[PET-OMat-S (machine-learned potential)] La2FeNiGa4 [Amm2], +3.6% biaxial strain in the (001) plane, other dimensions held: elastic strain energy = 24.59 meV atom⁻¹, mean in-plane stress σ∥ (positive = tensile) = 5.069 GPa
[MEAM (force field)] intermetallic MnFe2Ni9 [P4/mmm], biaxially strained by +1% in the (001) plane: elastic strain energy = 1.780 meV atom⁻¹, mean in-plane stress σ∥ (positive = tensile) = 2.498 GPa
[PET-OMat-S (machine-learned potential)] ordered Zr0.8Ti0.2N [R-3m]: volume per atom = 11.6 Å^3/atom
[DFT (PBEsol)] barium titanium oxide BaTiO3 [C2221], biaxially strained by +1.6% in the (001) plane: longest Ba–X distance (X = first-shell neighbor) = 3.039 Å, εzz (z normal to the (001) plane) = -0.688 %
[DFT (PBEsol)] HfO2 [Pca21], +0.75% biaxial strain in the (001) plane: cell length a = 5.270 Å, lattice constant b = 5.063 Å, cell parameter along the c axis = 5.021 Å, crystallographic density Dx = 10.44 g/cm^3, average nearest-neighbor distance = 2.074 Å, shortest O nearest-neighbour distance = 2.047 Å [observed: unstrained HfO2 (tetragonal, P42/nmc): density 10 g/cm³]
[DFT (PBE)] PdNi3Ge2Si2 [Pm], uniaxial strain ε = -1% along [100]: longest Ni–X distance (X = first-shell neighbor) = 2.842 Å, average Poisson strain = 0.328 %
[DFT (PBE)] ordered ZnS0.25Se0.5Te0.25 [I-4], uniaxial strain ε = +2.25% along [100]: elastic strain energy = 1.737 meV atom⁻¹, applied uniaxial stress (σ > 0 for tension) = 1.098 GPa
[PW91] bcc Fe [Im-3m]: volume per atom = 11.3 Å^3/atom [observed: volume 11.76 Å³/atom (298 K, diffraction)]
[DFT (PBEsol)] intermetallic Fe2PtPdNi4 [Amm2], under uniaxial strain of -1.5% in the [001] direction, other dimensions fixed: theoretical bandgap = 0.00 eV
[DFT (PBEsol)] ordered Si0.5Sn0.5 [Imm2]: crystallographic density Dx = 4.552 g/cm^3, average nearest-neighbor distance = 2.537 Å, cell length a = 4.198 Å, lattice constant b = 4.249 Å, cell parameter along the c axis = 18.01 Å, Sn-site bond length averaged over the 4 nearest neighbours = 2.649 Å
[PET-MAD-S 1.6 (machine-learned potential)] simple cubic Ge [Pm-3m]: volume per atom = 19.1 Å^3/atom [observed: Ge (Fd-3m): volume 22.64 Å³/atom (298 K, diffraction)]
[rev-vdW-DF2] CaSn2ZnSe4 [P4mm]: volume per atom = 25.9 Å^3/atom
[hybrid DFT (HSE06)] HfSnSeS3, sheet, uniaxial ΔL/L0 = -0.8% along the in-plane direction orthogonal to a shortest lattice vector: theoretical Eg^dir = 0.967 eV
[SevenNet-0 (machine-learned potential)] HfZrN2 [Pmmn], +2% biaxial strain in the (001) plane: elastic strain energy = 12.53 meV atom⁻¹, mean in-plane stress σ∥ (positive = tensile) = 8.224 GPa
[MACE-MPA-0+D3(BJ) (machine-learned potential)] Sr2HfTiO6 [I4/m], +0.75% biaxial strain in the (001) plane: volume per atom = 13.0 Å^3/atom
[PET-OMAD-S (machine-learned potential)] Ta3Nb3Ge2 [R32], +1.5% uniaxial strain along [0001], other dimensions held: elastic strain energy = 2.842 meV atom⁻¹, applied uniaxial stress (σ > 0 for tension) = 3.562 GPa
[DFT (PBE)] ordered Si0.125Ge0.875 [Amm2], under uniaxial strain of +2% in the [010] direction, other dimensions fixed: lowest zone-centre optic mode frequency (negative when imaginary) = 61.16 cm-1
[HSE06@PBE] ordered WS0.5Se1.5 [P3m1], (0001)-plane biaxial strain: -3.6%, cell clamped out of plane (remark: doubtful: the step to a band edge, which was taken from another method's bands, may not hold here): theoretical bandgap = 1.37 eV
[DFT (PBE)] intermetallic RuNiCu3 [I4mm]: density of states within about 0.2 eV of the Fermi energy = 1.017 states/eV per atom, intraband plasma frequency ωp (isotropic average) = 5.036 eV, ωp (basal plane) = 5.696 eV, bare c-axis plasma frequency ωp,c = 3.344 eV, mean ρ0 × λ over crystal directions = 7.527 10⁻¹⁶ Ω m², basal-plane resistivity scaling figure of merit (ρ0λ) = 5.768 10⁻¹⁶ Ω m²
[DFT (PBEsol)] magnesium tin oxide Mg3SnO4 [Cm]: theoretical bandgap = 2.12 eV
[DFT (PBE)] SrHfO3 [Imma], +3% biaxial strain in the (001) plane, other dimensions held: conduction-band effective mass = 0.60 m0
[DFT (PBE)] C15b MgCu4Sn: heat of formation = -0.13 eV atom⁻¹
[hybrid DFT (HSE06)] HfTi2GeO8 [Imm2]: theoretical bandgap = 3.05 eV
[PW91] vanadium chromium aluminum oxide VCr2AlO6 [R3], biaxially strained by -1% in the (0001) plane (remark: not the ground state): net magnetization = 0.80 Bohr magnetons per atom